With r²SCAN, we obtain for ScAu (Pm-3m) an energy of cohesion of 4.58 eV atom⁻¹.
As measured, WO3 (P21/c) has a volume of 13.24 Å³/atom (diffraction). Calculations on monoclinic WO3 (P21/c, monoclinic) with GGA-PBEsol yield a volume per atom of 13.7 Å^3/atom.